formula & symmetry & system & functional & remark & volume per atom [Å3/atom] & experiment \\
\hline
InP & P6$_3$/mmc, #194 & - & LDA & - & 20.3 & InP (F-43m): volume 25.03 Å³/atom (diffraction) \\
In$_6$P$_5$As & P$\bar{4}$m2, #115 & - & GFN1-xTB (tight binding) & - & 26.8 & - \\
W$_4$S$_3$Te$_5$ & Pm, #6 & +1% uniaxial strain along [010] & rev-vdW-DF2 & - & 24.0 & - \\
Li$_5$TaO$_5$ & C2/m, #12 & +1.6% uniaxial strain along [100] & PBE & - & 10.1 & - \\
Pb$_3$ZrSn$_2$O$_9$ & Pmm2, #25 & - & r2SCAN & - & 14.0 & - \\
TiTa2NbCo8 & R3m & - & PBEsol & - & 12.1 & - \\
MnZnTe2 & Cm & - & LDA & - & 28.0 & - \\
In$_4$O$_4$SeS & P$\bar{6}$m2, #187 & - & SevenNet-0 (machine-learned potential) & - & 15.8 & - \\
TiO$_2$ & Pnma, #62 & - & PBEsol & - & 16.5 & TiO2 (P42/mnm): volume 10.39 Å³/atom (300 K, diffraction) \\
Cu2InGaSe4 & I-4 & +1.5% biaxial strain in the (001) plane & PBE & - & 24.4 & - \\
Ba2ZrTiO6 & P4/mmm & -1.5% biaxial strain in the (001) plane & PBEsol & - & 13.4 & - \\
Sc$_8$AlInN$_{10}$ & R$\bar{3}$m, #166 & - & PBE & - & 11.4 & - \\
GaAlPBi & P1, #1 & - & PET-OMat-S (machine-learned potential) & - & 26.7 & - \\
SnS$_2$ & P4$_2$/mnm, #136 & - & PBEsol & - & 23.2 & - \\
Ge4Si & Imma & - & GFN1-xTB (tight binding) & - & 23.9 & - \\
wurtzite SiGe & P63mc & - & PBEsol & - & 21.2 & - \\
Ge$_4$N$_4$OS & Cm, #8 & -2% uniaxial strain along [010] & SevenNet-0 (machine-learned potential) & - & 14.8 & - \\
CuSe$_2$O$_5$ & C2/c, #15 & +1.5% biaxial strain in the (010) plane & SevenNet-0+D3(BJ) (machine-learned potential) & not the ground state & 13.7 & unstrained CuSe2O5 (C2/c): volume 13.97 Å³/atom (292 K, diffraction) \\
Tb2BiO2 & I4/mmm & +3% biaxial strain in the (100) plane & PBE & - & 21.8 & - \\
perovskite MgGeO$_3$ & - & -3% uniaxial strain along [001] & PBE+D3 & - & 9.5 & unstrained MgGeO3 (C2/c): volume 10.88 Å³/atom (293 K, diffraction) \\
NiCO3 & R-3c & - & MACE-MPA-0 (machine-learned potential) & - & 9.2 & volume 9.05 Å³/atom (diffraction) \\
monoclinic NbWTi2O8 & Cm, #8 & -0.5% biaxial strain in the (001) plane & r2SCAN & - & 12.3 & - \\
BaPbTi$_2$O$_6$ & Pmm2, #25 & - & PBEsol & - & 12.5 & - \\
SrMg & Pm$\bar{3}$m, #221 & - & PBEsol & - & 35.3 & - \\
C14 HfFe2 & P63/mmc & - & PET-OMat-S (machine-learned potential) & - & 13.9 & - \\
CoNi3Si4 & Pm & +3% biaxial strain in the (100) plane & PET-MAD-S 1.6 (machine-learned potential) & - & 12.2 & - \\
Cs$_3$KAg$_2$Sb$_2$ & Pm, #6 & -3% biaxial strain in the (001) plane & PET-MAD-S 1.6 (machine-learned potential) & - & 39.4 & - \\
CoRuGeSi & Pmn2$_1$, #31 & - & PBE & doubtful & 13.7 & - \\
Mg$_3$H$_4$O$_5$ & P$\bar{3}$m1, #164 & +1% uniaxial strain along [1-100] & r²SCAN+D3(BJ) & - & 8.1 & - \\
MgHgI$_4$ & P$\bar{4}$m2, #115 & -0.75% biaxial strain in the (001) plane & optB88-vdW & - & 40.3 & - \\
V$_2$SeS & C2/m, #12 & - & PET-MAD-S 1.6 (machine-learned potential) & - & 14.5 & - \\
Mo$_4$S$_7$Se & P3m1, #156 & -1% biaxial strain in the (0001) plane & MACE-MPA-0+D3(BJ) (machine-learned potential) & - & 17.8 & - \\